Simulation summary

PBEsol run on SrGaAl2As(11-20) surface (P3m1), slab thickness = 6.4 Å finished: surface energy = 0.7 J/m2
HSE06@PBE run on LiAgCl2 (P4/mmm) finished: computed band gap = 2.8 eV
PBEsol run on HfTi3Si4 (Pm), neutral missing Si atom (VSi) (site 1 of 4), supercell size: 32 atoms finished: mean outward shift of the defect site's first shell of neighbours = -0.025 Å, largest shift of a host atom = 0.098 Å
HSE06 run on NaBiTiSnO6 (R3) finished: computed band gap = 3.5 eV
PBEsol run on alpha-zirconium finished: volume = 22 Å³/atom; vs observed: volume = 23.28 Å³/atom (diffraction)
PBEsol run on CaMg2I6, neutral missing I atom (VI) (next to 3 Mg) in a sheet, supercell size: 27 atoms finished: computed widest gap near the Fermi level = 2.364 eV, computed gap between filled and empty levels = 0.576 eV
r2SCAN run on SnGeSTe (Cm) (remark: doubtful: it includes the strain energy of another functional's geometry) finished: energy of formation = -0.2 eV/atom
PBE run on ScV2N2Br (P-6m2) finished: density of states within about 0.4 eV of the Fermi level = 0.715 states/eV per atom
r2SCAN run on Sc3CoC4 (Immm) finished: energy of formation = -0.6 eV/atom
SevenNet-0 (machine-learned potential) run on Sn5S2Se3 (R-3m) finished: volume = 27 Å³/atom
MACE-MPA-0+D3(BJ) (machine-learned potential) run on Ga4Te3S (P3m1), P at the S position (PS), 1 of 4 replaced finished: substitution energy = 1.1 eV
r²SCAN+rVV10 run on SiGe5C6 (P31m), P substituting for C (site 2 of 3), 1 in 18 finished: computed widest gap near the Fermi level = 2.332 eV, computed gap between filled and empty levels = 0.000 eV
LDA run on Ge5Si3 (P3m1), As substituting for Ge (site 2 of 5), 1 in 20 finished: substitution energy = 0.4 eV
HSE06 run on Ga3Al2P5 (R3m), (11-20) surface, 7.8 Å film finished: computed band gap = 2.1 eV
rev-vdW-DF2 run on GeSb2Se2Te2 (R3m) finished: lowest optical phonon at the zone centre (negative if imaginary) = 38.11 cm⁻¹
HSE06@PBE run on CdSnPbCl6 (P312) finished: computed band gap = 2.6 eV